Formula  Symmetry  System  Theory  Remark  Result  experiment
monoclinic MnZnSi2O6  C2/c, No. 15  (100) face  DFT-r2SCAN  -  surface energy γ 0.98 J/m2  -
monoclinic Zr2Lu2O7  C2/m, No. 12  Na interstitial  the study of a defect (r2SCAN, against HSE06's band edges, with one trapped carrier's self-interaction removed)  -  E_f(defect) at EF = (EV + EC)/2 for the most favorable chemical potentials -1.04 eV; E_f(Na_i) at EF = E_VBM + Eg/2 with μ_Na at its elemental value -1.15 eV  -
monoclinic Ni2Zr2Hf3  C2/c, No. 15  -  DFT-r2SCAN  -  calculated band gap Eg 0.00 eV  -
orthorhombic NiNdGe3  Cmmm, No. 65  neutral Ni-site vacancy  DFT-r2SCAN  4f moments left out  change in total supercell magnetisation on introducing a vacancy 0.00 μ_B  -
cubic Cr2AlS4  Fd-3m, No. 227  -  DFT-r2SCAN  -  bulk elastic modulus 89 GPa  -
BaAg5  P6/mmm  -  r2SCAN+rVV10  -  elongation of the Wulff polyhedron 1.12; particle flatness (Wulff model) 1; proportion of the equilibrium particle surface occupied by the dominant facet type 41 %; average surface energy of the equilibrium crystal shape 0.91 J/m2; formation energy of a 5 nm nanoparticle 0.009 eV per atom; sphericity of the Wulff shape 0.97  -
spinel Mg2GeO4  -  start: r²SCAN  G0W0 from r2SCAN  -  lowest direct r2SCAN+G0W0 bandgap 6.53 eV; offset of the smallest direct gap above the band gap in G0W0 starting from r2SCAN 0.00 eV  Mg2GeO4 (spinel, Fd-3m): optical gap = 5.1 eV (film, spectroscopic ellipsometry)
orthorhombic Hf2ThN4  Cmcm, No. 63  (131) face  DFT-r2SCAN  -  surface energy γ 1.54 J/m2  -
SrHgPb  P63mc  -  r2SCAN+rVV10  -  ρ 9.22 g/cm3; energy relative to the most stable decomposition products -40 meV atom⁻¹; cohesive energy 2.53 eV per atom; DOS at EF 0.11 per eV per atom  -
K2SO4  Pnma  (001) surface  DFT-r2SCAN  -  E_vac − E_VBM 5.37 eV  -
rhombohedral Ca3Se2Cl2  R-3m, No. 166  -  an estimate of Ce³⁺'s light (PBEsol ΔSCF and a learned potential's force constants)  -  predicted Stokes shift ΔS of the Ce³⁺ activator 0.19 eV; estimated FWHM of each of the two Ce³⁺ emission bands at 300 K 166 meV  -
alumotantite (TaAlO4)  -  Al interstitial  r2SCAN, against HSE06's band edges  -  deepest defect energy level (above the VBM or below the CBM, whichever is closer) 0.85 eV  -
hexagonal Zn7Mg12Ba2  P-6, No. 174  (12-31) face  DFT-r2SCAN  on the MgZn2 side of (12−31), C next to Ba and Mg, H to Ba, Mg and Zn  energy barrier for CH4 dissociation from the molecularly adsorbed state (r²SCAN) 1.44 eV; r2SCAN CH4(g) dissociative chemisorption barrier 1.28 eV; r2SCAN final-state (FS) energy of CH4 split into neighbouring adsorbates 0.14 eV; r2SCAN transition-state energy for CH4 dissociation 1.28 eV  -
triclinic ZnAg2GeTe2Se2  P1, No. 1  -  r2SCAN+rVV10  -  ρ 5.87 g/cm3; energy relative to the most stable decomposition products 31 meV atom⁻¹; cohesive energy 3.07 eV per atom  -
zircon-type VTbO4  -  (100) face  the study of adsorption in HSE06 (starting from r2SCAN's structures)  -  adsorption energy E_ads of H2O calculated with the HSE06 hybrid functional -0.75 eV; adsorption energy E_ads of NH3 calculated with the HSE06 hybrid functional -0.86 eV; ΔEad(H2O) − ΔEad(NH3) from hybrid DFT (HSE06) 0.11 eV  -
monoclinic W5Nb2Ta5  C2/m, No. 12  -  DFT-r2SCAN  -  meta-GGA (r2SCAN) adsorption energy for *O -2.439 eV  -
orthorhombic Ti3O5  Cmcm, No. 63  -  DFT-r2SCAN  -  enthalpy of formation -3.24 eV per atom  Ti3O5 (C2/m): formation enthalpy = -2459.4 kJ/mol (298 K)
tetragonal TiMg2O4  -  (110) face  DFT-r2SCAN  -  E_vac − E_VBM 6.24 eV  -
Sr2MgTeO6  C2/m  -  r2SCANh  -  mean atomic volume 12.3 Å³ per atom  -
tetragonal CdHgTe2  I-42d, No. 122  -  G0W0 with spin-orbit coupling  -  calculated band gap Eg 0.48 eV  -
orthorhombic Al3CuMn2  Cmmm, No. 65  (010) face  DFT-r2SCAN  -  surface energy γ 1.68 J/m2  -
triclinic CsTe4Se2  P1, No. 1  -  r2SCAN+rVV10  -  bulk elastic modulus 14 GPa  -
monoclinic TiMgLa2O6  P2_1/c, No. 14  -  DFT-HSE06  -  calculated band gap Eg 4.95 eV  -
anti-K2NiF4-type Bi2Ba4O  -  -  r2SCAN+rVV10  -  ρ 6.33 g/cm3; energy relative to the most stable decomposition products -56 meV atom⁻¹; cohesive energy 4.13 eV per atom  -